We ran PET-OMat-S (machine-learned potential) on TaNb3C4 (space group P21/m) (at 3 GPa) and found that its volume is 11 Å³/atom.
When Ag2HgGeO4 (space group C2) is calculated with DFT-r2SCAN, the volume is 15 Å³/atom.
We ran PET-OMAD-S (machine-learned potential) on cadmium diarsenide (space group I4_122) (under biaxial strain of -0.8% in the (100) plane) and found that its volume is 25 Å³/atom.
When Ta2Mo2AgCu3 (space group P4mm) is calculated with PET-OMat-S (machine-learned potential), the volume is 15 Å³/atom.
We ran SevenNet-0 (machine-learned potential) on TiAg6Al5 (space group Cmmm) (+1.5% biaxial strain in the (001) plane) and found that its volume is 17 Å³/atom.
When Ni7Zn3 (space group C2/m) (spin-polarized, FM) is calculated with DFT-r2SCAN (remark: doubtful), the volume is 11 Å³/atom.
In the lab, Ca3CrN3 (Cmcm) shows a volume of 15.72 Å³/atom (diffraction). When Ca3CrN3 (space group Cmcm) is calculated with PET-OMat-S (machine-learned potential), the volume is 16 Å³/atom.
When HfCoNiSi3 (space group R3m) is calculated with PET-OMat-S (machine-learned potential), the volume is 15 Å³/atom.
We ran DFT-r2SCAN on Ba6Se4S (space group C2/m) (under biaxial strain of -1% in the (100) plane) and found that its volume is 39 Å³/atom.
We ran PBEsol+D3(BJ) on CdBi2S4 (space group R-3m) (+0.75% uniaxial strain along [1-100]) and found that its volume is 23 Å³/atom.
We ran rev-vdW-DF2 on WVS2Te2 (space group P-6m2) (spin-polarized, FM) and found that its volume is 21 Å³/atom.
Experimentally, Cs2ThCl6 (P-3m1) has a volume of 33.68 Å³/atom (diffraction). We ran DFT-HSE06 on Cs2ThCl6 (space group Fm-3m) and found that its volume is 37 Å³/atom.
We ran optPBE-vdW on NaScAg2Cl6 (space group R3) (P = 3 GPa) and found that its volume is 23 Å³/atom.
We ran SevenNet-0 (machine-learned potential) on Ba6Zn5O15 (space group R32) and found that its volume is 16 Å³/atom.
When KGaSe2 (space group I-42d) is calculated with DFT-r2SCAN, the volume is 29 Å³/atom.
We ran HSE12s on SrFe2Ga5 (space group Immm) (remark: doubtful) and found that its volume is 19 Å³/atom.
In the lab, LaCuO3 (P4/mmm) at ambient pressure shows a volume of 11.59 Å³/atom (diffraction). When LaCuO3 (space group Pm-3m) (P = 4 GPa) is calculated with DFT-HSE06, the volume is 11 Å³/atom.
We ran DFT-PBEsol on RbK2Cu3P2 (space group R-3m) (+1.5% [11-20] uniaxial strain) and found that its volume is 23 Å³/atom.
In experiments on unstrained Cu2ZnGeSe4 (I-42m), the volume is 21.73 Å³/atom (diffraction). We ran DFT-HSE06 on stannite-type CZGeSe (+2% [110] uniaxial strain) and found that its volume is 22 Å³/atom.
When CoNi2Al3 (space group P-3m1) is calculated with AM05, the volume is 12 Å³/atom.
We ran DFT-PBEsol on Al3GaN3P (space group Pm) and found that its volume is 13 Å³/atom.
When CsAgCdTe2 (space group I-4m2) is calculated with DFT-PBEsol, the volume is 32 Å³/atom.
We ran DFT-PBEsol on Ag8In2Sb (space group C2/m) and found that its volume is 19 Å³/atom.
When Pd3Co2In2 (space group C2/m) (under biaxial strain of +1.5% in the (100) plane) is calculated with PET-OMat-S (machine-learned potential), the volume is 16 Å³/atom.